## NiPt (space group C2/m)
r2SCAN results
V/N: 13.1 Å3/atom

## Y2Sc2Cu4O4TeSe3 (space group I4mm)
PBEsol results
V/N: 15.7 Å3/atom

## Nb2RuAl3 (space group P63/mmc)
PBEsol results
V/N: 15.2 Å3/atom

## europium (space group P63/mmc)
SevenNet-l3i5 (machine-learned potential) results
V/N: 43.4 Å3/atom
expt.: Eu (Im-3m): volume = 48.86 Å³/atom (diffraction)

## Fr2Na3Br5 (space group C2/m)
PBEsol results
V/N: 35.1 Å3/atom

## ordered InTa0.25Nb0.75O4 (space group C2)
r2SCAN results
V/N: 12.2 Å3/atom

## PtAg2 (space group P2/m)
PBEsol results
V/N: 16.0 Å3/atom

## PdAl4Si (space group I41/amd)
PET-MAD-S 1.6 (machine-learned potential) results
V/N: 17.4 Å3/atom

## In2SnMoO8 (space group Cmmm)
PBEsol results
V/N: 12.4 Å3/atom

## CsRbMnI6 (space group F-43m)
AM05+U results
V/N: 41.3 Å3/atom

## Ca2Mn3O8 (space group C2/m)
PBEsol results
remark: not the ground state
V/N: 11.3 Å3/atom
expt.: volume = 11.53 Å³/atom (diffraction)

## B2 nickel monoaluminide
PBEsol results
V/N: 11.7 Å3/atom
expt.: volume = 11.96 Å³/atom (diffraction)

## Ca6La3AlGa2N3 (space group C2/m)
r2SCAN results
V/N: 24.0 Å3/atom

## AuAl (space group P63/mcm)
PBEsol results
V/N: 18.6 Å3/atom

## Li2ZnSiS2Te2 (space group C2)
SOGGA results
V/N: 22.5 Å3/atom

## Ba2MgBi2 (space group Cmc21)
HSE06 results
V/N: 40.4 Å3/atom

## YTaNbGe2 (space group F222)
PBEsol results
remark: doubtful: it relaxed to a cell whose proportions differ from the given one's by over 8%
V/N: 19.0 Å3/atom

## Mg3HfTi2N6 (space group C2/m)
r2SCAN results
V/N: 10.3 Å3/atom

## lead metastannate (space group C2/m)
r2SCAN results
V/N: 15.6 Å3/atom
expt.: PbSnO3 (Fd-3m): volume = 15.39 Å³/atom (diffraction)

## BaW2O6 (space group P-31m)
PBEsol results
V/N: 15.3 Å3/atom

## K2PdS2 (space group Pbam)
HSE06 results
V/N: 24.7 Å3/atom

## Pd7AuAl8 (space group Cm)
r2SCAN results
V/N: 15.5 Å3/atom

## V3Ru3Ga2 (space group R3m)
PET-OMAD-S (machine-learned potential) results
V/N: 13.2 Å3/atom

## BaYSb (space group I4/mmm)
r2SCAN results
V/N: 36.4 Å3/atom

## Ti2NbSi2 (space group P4/mbm)
PBEsol results
V/N: 15.0 Å3/atom

## AcHO2 (space group P21)
r2SCAN results
V/N: 14.7 Å3/atom

## CaCo2P2 (space group P4/nmm)
PBEsol results
V/N: 13.5 Å3/atom

## Cd5S4Se (space group I-4)
PET-MAD-S 1.6 (machine-learned potential) results
V/N: 26.0 Å3/atom

## Ta4Cu3 (space group P6/mmm)
r2SCAN+SOC results
V/N: 15.1 Å3/atom

## Y2Zn2Al (space group P4/mbm)
r2SCAN results
V/N: 21.6 Å3/atom

## CaMgCu (space group P-62m)
r2SCAN+D3(BJ)-ATM results
V/N: 22.2 Å3/atom

## ordered CsRu2As1.5P0.5 (space group Amm2)
r2SCAN results
V/N: 24.2 Å3/atom